Computed values

Q: What does TASK give for Sr2AgCuS2F2 (space group P-4m2)?
A: The mean electron effective mass is 0.49 m_e.

Task: estimate the rev-vdW-DF2 result for Ca2PbBr6 (space group P-31m) (remark: without LO-TO splitting).
Answer: highest zone-center phonon frequency 203 cm-1

Task: estimate the DD-r2SCANH result for MgZnSSe (space group Pm) (+1.6% biaxial strain in the (001) plane).
Answer: calculated smallest direct gap 3.728 eV

Task: estimate the vdW-DF3-opt1 result for Hf3Bi2Sb (space group Cmcm).
Answer: density of states within about 0.4 eV of the Fermi level 0.531 states/eV per atom

Task: estimate the r2SCAN result for Ag5Pd5Sn2 (space group Pmm2) (Pmm2 order with 58% unlike pairs).
Answer: density of states within about 0.4 eV of the Fermi level 0.342 states/eV per atom and energy relative to the Pmmm order with 67% unlike pairs 0.146 meV/atom

Q: What does r2SCAN+D3(BJ) give for C10H10Br2CdN6O2 (space group P-1)?
A: The calculated smallest direct gap is 2.467 eV.

Q: What does HISS+SOC give for C30H20OTe (space group P-1)?
A: The calculated band gap is 2.11 eV.

Q: What does PET-OMat-S (machine-learned potential) give for Zr4AlIn (space group Pmmn)?
A: The energy relative to the P-6m2 order is -7.963 meV/atom.

Task: estimate the PET-OMAD-S+D3(BJ) (machine-learned potential) result for C40H60N2O6 (space group P-1) (remark: doubtful: the cell isn't fully relaxed).
Answer: volume 7.7 Å³/atom
In the lab, it shows a volume of 8.25 Å³/atom (120 K, diffraction).

Q: What does PBEsol give for Co2AuCu2In (space group P3m1) (at p = 8 GPa)?
A: The volume is 12.8 Å³/atom.

Q: What does MACE-MPA-0 (machine-learned potential) give for Mo4Fe (space group I4/m)?
A: The formation energy is 0.12 eV/atom.

Task: estimate the HSE03 result for Cu3Mg (space group Pm-3m) (remark: doubtful).
Answer: mean Fermi velocity 13.31 10⁵ m/s